DFT results

| crystal | space group | measured | theory | volume per atom [Å3/atom] |
|---|---|---|---|---|
| Sr4BiPI2 | P2/m | - | r2SCAN+rVV10 | 37.2 |
| Sr2Cu2Ga3 | C2/m | - | r²SCAN | 21.1 |
| Ba4AuZn3 | Pmm2 | - | r²SCAN | 34.7 |
| Li2CoMn(PO4)2 | P21/m | - | r2SCAN+U | 10.4 |
| rhombohedral acetamide (C2H5NO) | - | volume = 9.65 Å³/atom (diffraction) | r2SCAN+rVV10 | 8.7 |
| ClO2 | Pbca | - | r2SCAN+rVV10 | 15.1 |
| Bi2HfF11 | Ibam | - | r²SCAN | 15.6 |
| Ba3Rh3In2 | Pnma | - | r²SCAN | 28.7 |